DFT results

According to PBEsol, Co2Si (P-62m) (remark: without LO-TO splitting) has an ω_max(Γ) of 517 1/cm. At the r²SCAN+D3(BJ) level, ZrSHCl (R3m) (remark: without LO-TO splitting) shows an ω_max(Γ) of 1347 1/cm. At the PET-OMat-S (machine-learned potential) level, Y4Ti4Sn3Ge (I4mm) (remark: without LO-TO splitting) shows an ω_max(Γ) of 230 1/cm. According to r2SCAN, Rb2PdF5 (P4/mmm) (remark: without LO-TO splitting) has an ω_max(Γ) of 537 1/cm. According to r²SCAN+rVV10, alpha-germanium monoselenide (Pnma) (+1% uniaxial deformation along [010], cell otherwise fixed) (remark: without LO-TO splitting) has an ω_max(Γ) of 235 1/cm. Experiment gives unstrained GeSe (gamma, hexagonal layered, P63mc) a highest zone-centre phonon of 269 cm⁻¹ (Raman spectroscopy). At the LDA level, C (Fd-3m) (-2.4% uniaxial strain along [111]) (remark: without LO-TO splitting) shows an ω_max(Γ) of 1392 1/cm. Experiment gives unstrained C (diamond, Fd-3m) a highest zone-centre phonon of 1331 cm⁻¹ (Raman). At the r2SCAN level, L12 TiRh3 (ε_[111] = +3%, uniaxial) (remark: without LO-TO splitting) shows an ω_max(Γ) of 232 1/cm. At the LDA level, LiHfIrGe (F-43m) (remark: without LO-TO splitting) shows an ω_max(Γ) of 398 1/cm. At the SevenNet-l3i5 (machine-learned potential) level, ScBiO4 (C2/c) (remark: without LO-TO splitting) shows an ω_max(Γ) of 614 1/cm. According to PBEsol, BaAgAsSe3 (P2_1/m) (remark: without LO-TO splitting) has an ω_max(Γ) of 213 1/cm. According to SevenNet-0 (machine-learned potential), manganese monoxide (P4_2/mmc) (remark: not the ground state; without LO-TO splitting) has an ω_max(Γ) of 407 1/cm. When MnO (rhombohedrally distorted rock salt, type-II antiferromagnetic, Fm-3m) is measured, the highest zone-centre phonon is 293.6 cm⁻¹ (single crystal, 4.3 K, inelastic neutron scattering). At the rVV10 level, orpiment (diarsenic trisulfide) (P2_1/c) (remark: without LO-TO splitting) shows an ω_max(Γ) of 369 1/cm. According to r2SCAN, w-BN (P63mc) (remark: without LO-TO splitting) has an ω_max(Γ) of 1143 1/cm. Measurements on BN (hexagonal layered (h-BN), P63/mmc) find a highest zone-centre phonon of 1365 cm⁻¹ (powder, Raman spectroscopy). According to HSE06, hexagonal Mn3Ge (P63/mmc) (-2.25% uniaxial strain along [0001]) (remark: without LO-TO splitting) has an ω_max(Γ) of 250 1/cm. According to r2SCAN, Ga5P3Sb2 (I-4m2) (remark: without LO-TO splitting) has an ω_max(Γ) of 354 1/cm. At the PBEsol level, ZrVC (Cmmm) (remark: without LO-TO splitting) shows an ω_max(Γ) of 679 1/cm.